First-principles data

ordered Hf₀.₅Zr₀.₅W₂ (F-43m, cubic) by DFT-PBE → lattice constant a 7.638 Å
HfSiTe, Br substitutional on Te (Br_Te) in a sheet, in-plane biaxial strain ε = +0.5%, substitution fraction 1/8 by DFT-PBEsol → lattice constant a 3.636 Å, height between the outermost atoms 6.916 Å, mean distance from the doped site to its 4 nearest neighbours 2.860 Å, change in area per atom 0.000 %
ordered ZnS₀.₈Se₀.₂ (R3m, rhombohedral) by DFT-PBE → lattice constant a 3.892 Å, lattice constant c 47.68 Å, density 4.255 g/cm³, mean distance to the nearest neighbour 2.367 Å, shortest distance between two atoms 2.350 Å
Nb2MoCN2 (P-6m2) by DFT-r2SCAN → lattice constant a 2.951 Å, lattice constant c 8.586 Å
TaNbO5 (Pm) by DFT-PBE → lattice constant a 3.868 Å, lattice constant b 3.881 Å, lattice constant c 6.837 Å
ordered Mg₀.₅Zn₀.₅O (R3m, rhombohedral), Cl substitutional on O (Cl_O) (next to 3 Mg and 1 Zn), +3% equibiaxial strain in (0001) ∥ cubic {111}, replacing 1 in every 14 by DFT-PBE → lattice constant a 3.369 Å, lattice constant c 16.03 Å, mean distance from the doped site to its 4 nearest neighbours 2.442 Å, change in volume per atom 2.969 %
Mn₂CoCuSb₂ (R3m, rhombohedral) by DFT-PBE → lattice constant a 4.204 Å, lattice constant c 20.62 Å
MoSiC₂ (P3m1, trigonal), Ga substitutional on Si (Ga_Si) (site 3 of 3), 1-in-12 replacement by DFT-PBEsol → lattice constant a 3.114 Å, lattice constant c 16.45 Å, mean distance from the doped site to its 4 nearest neighbours 2.021 Å, change in volume per atom 0.773 %
ordered WSe₀.₂₅S₁.₇₅, ultrathin sheet by DFT-PBEsol → lattice constant a 6.320 Å, height between the outermost atoms 3.296 Å
NaV3O8 (P21/m) by DFT-PBEsol → lattice constant a 7.337 Å, lattice constant b 3.564 Å, lattice constant c 12.07 Å [experimental value: b = 3.61, c = 7.345 Å (powder X-ray diffraction, on the paper's own axes)]
L12 LaSn3 (Pm-3m), Sr substituting for La, 1 in 8 by DFT-r2SCAN → lattice constant a 4.807 Å, mean distance from the doped site to its 12 nearest neighbours 3.402 Å, change in volume per atom 0.331 %
B2 OsZr by DFT-PBE → lattice constant a 3.276 Å [experimental value: a = 3.263 Å (diffraction)]
Zr₃Ta₂C₅ (R-3m, rhombohedral), N substitutional on C (N_C) (site 3 of 3), 20% N-doped by DFT-r2SCAN → lattice constant a 3.236 Å, lattice constant c 39.73 Å, mean distance from the doped site to its 6 nearest neighbours 2.322 Å, change in volume per atom -1.486 %
GeCSi₆ (R3, rhombohedral) by DFT-PBE → lattice constant a 8.949 Å, lattice constant c 5.551 Å
FePtNi₆ (P4/mmm, tetragonal), Co substitutional on Pt (Co_Pt), 1-in-4 replacement by DFT-PBEsol → lattice constant a 3.534 Å, lattice constant c 7.037 Å, mean distance from the doped site to its 12 nearest neighbours 2.478 Å, change in volume per atom -1.306 %
BaPtZnGa (R3m, rhombohedral) by DFT-PBEsol → lattice constant a 4.393 Å, lattice constant c 17.06 Å, density 8.166 g/cm³, mean distance to the nearest neighbour 2.734 Å, shortest distance between two atoms 2.537 Å